DFT results

| formula | symmetry | system | functional | remark | result | measured |
|---|---|---|---|---|---|---|
| TiMnCo4 | F-43m | +3% biaxial strain in the (001) plane, other dimensions held | r²SCAN | doubtful | net magnetization 1.57 μ_B/atom | - |
| ordered Sn$_{0.5}$Si$_{4.5}$C | P3m1, trigonal | - | r²SCAN | - | near-Fermi-level density of states (DOS, window half-width ≈ 0.4 eV) 0.122 states/eV per atom | - |
| Cs4RbKP2 | P-62m | - | PET-OMat-S (machine-learned potential) | - | elastic modulus C$_{44}$ 5.70 GPa; ν$_{VRH}$ 0.289; polycrystalline longitudinal sound velocity 2.319 km/s; v$_t$ (polycrystal) 1.263 km/s; Debye temperature (elastic) 118.1 K | - |
| C$_2$H$_7$N$_3$Se$_2$ | P-1, triclinic | - | LDA | doubtful | hole effective mass m$_h$* harmonically averaged over directions 2.612 m_0 | - |
| Hf$_2$InTe$_4$ | P2/m, monoclinic | - | WC | - | near-Fermi-level density of states (DOS, window half-width ≈ 0.2 eV) 0.410 states/eV per atom | - |
| Hf$_6$VSb$_2$ | P-62m, hexagonal | under 3 GPa pressure | PBEsol+DMFT | - | largest lasting magnetic moment of any d shell in the paramagnetic regime 0.263 μB; largest instantaneous d-shell magnetic moment 1.879 μB; quasiparticle mass renormalization 1.068 | - |
| ordered Zr$_{0.75}$Ti$_{0.25}$O$_2$ | I-42m, tetragonal | under biaxial strain of +1.6% in the (001) plane, other dimensions fixed | r²SCAN | - | calculated lowest direct bandgap 3.829 eV | - |
| C$_8$H$_8$I$_4$ | P2$_1$/c, monoclinic | +2% [010] uniaxial strain | PET-OMAD-S+D3(BJ) (machine-learned potential) | - | volume 13.7 Å3/atom | - |
| CrVNbN3 | I4mm | - | SevenNet-0 (machine-learned potential) | doubtful: it relaxed to a cell whose proportions differ from the given one's by over 8%; without LO-TO splitting | maximum zone-center phonon frequency (no LO-TO splitting) 716 cm-1 | - |
| C$_{14}$H$_8$Fe$_2$N$_6$O$_4$S$_4$ | P-1, triclinic | - | r2SCAN+SOC | - | net magnetization 0.05 μ_B/atom | - |
| Sc$_6$C | P-31m, trigonal | - | HSE | - | bulk modulus K 60 GPa | - |
| Ti$_4$InAs$_3$ | P6$_3$/mmc, hexagonal | - | GGA-PBEsol | - | volume 17.8 Å3/atom | - |
| TlRbLi$_2$TeSe | Pm, monoclinic | +1.5% isotropic strain within the (001) plane | GGA-PBEsol | - | calculated band-gap energy 1.41 eV | - |
| ZrB12 | Fm-3m | -1.2% biaxial strain in the (111) plane | CHGNet 0.3.0 (machine-learned potential) | - | volume 7.7 Å3/atom | unstrained ZrB12 (Fm-3m): volume = 7.81 Å³/atom (140 K, diffraction) |
| beta-Li$_3$TaO$_4$ | C2/c, monoclinic | uniaxial ε_[100] = -3%, ε$_⊥$ = 0 | r²SCAN | doubtful | hole effective mass m$_h$* harmonically averaged over directions 1.827 m_0 | - |
| Ti$_3$In$_5$ | Pmmm, orthorhombic | - | PET-OMat-S (machine-learned potential) | - | bulk modulus K 82 GPa | - |
| Ga$_6$AsP$_5$ | C222, orthorhombic | - | GGA-PBEsol | - | formation energy -0.39 eV atom⁻¹ | - |
| ordered In$_{0.6}$Al$_{0.4}$As | C2/m, monoclinic | - | HSE | doubtful: it includes the strain energy of another functional's geometry | formation energy -0.15 eV atom⁻¹ | - |
| BeSe$_2$ | Pnnm, orthorhombic | - | SCAN | - | volume 17.7 Å3/atom | - |
| PuIr$_2$Si$_2$ | P4/nmm, tetragonal | +2.25% [110] uniaxial strain | optB86b-vdW | not the ground state | net magnetization 0.99 μ_B/atom | - |
| ScAgOSe | P4/nmm, tetragonal | - | SevenNet-l3i5 (machine-learned potential) | - | formation energy -1.75 eV atom⁻¹ | - |
| ErAlB$_2$O$_6$ | R-3, rhombohedral | - | HSE | - | calculated band-gap energy 6.15 eV | - |
| Ga$_7$P$_5$Sb$_2$ | R3m, rhombohedral | +0.75% isotropic strain within the (10-10) plane | GGA-PBEsol | - | volume 22.6 Å3/atom | - |
| Mg4Au3Ge | R-3m | - | PET-MAD-S 1.6 (machine-learned potential) | - | elastic modulus C$_{44}$ 15.52 GPa; ν$_{VRH}$ 0.392; polycrystalline longitudinal sound velocity 3.286 km/s; v$_t$ (polycrystal) 1.385 km/s; Debye temperature (elastic) 178.4 K | - |
| Na$_5$InF$_8$ | R-3m, rhombohedral | - | GGA-PBEsol | - | volume 15.0 Å3/atom | - |
| Ba2GeSe4 | P21/m | - | HSE | - | calculated band-gap energy 2.48 eV | - |
| Ba3GaAlSn2 | Imm2 | - | GGA-PBEsol | - | near-Fermi-level density of states (DOS, window half-width ≈ 0.2 eV) 0.376 states/eV per atom; G$_{VRH}$ 20.85 GPa; E$_{VRH}$ 51.97 GPa; ν$_{VRH}$ 0.246; polycrystalline longitudinal sound velocity 3.450 km/s; v$_t$ (polycrystal) 2.002 km/s | - |
| C$_{10}$H$_4$F$_2$O$_2$S | Pnma, orthorhombic | - | LDA | - | calculated lowest direct bandgap 3.481 eV | - |
| C40 TaGe$_2$ | - | - | GGA-PBEsol | - | formation energy -0.31 eV atom⁻¹ | - |
| Al$_2$TaC$_2$ | Immm, orthorhombic | - | r²SCAN | - | formation energy 0.00 eV atom⁻¹ | - |
| Y$_4$SeS$_4$ | C2/m, monoclinic | - | PET-MAD-S 1.6 (machine-learned potential) | - | G$_{VRH}$ 34.89 GPa; E$_{VRH}$ 87.30 GPa; ν$_{VRH}$ 0.251; polycrystalline longitudinal sound velocity 4.973 km/s; v$_t$ (polycrystal) 2.868 km/s; Debye temperature (elastic) 326.5 K | - |
| C6H7NO3 | P21/m | at 6 GPa | PET-OMAD-S+D3(BJ) (machine-learned potential) | without LO-TO splitting | maximum zone-center phonon frequency (no LO-TO splitting) 3201 cm-1 | - |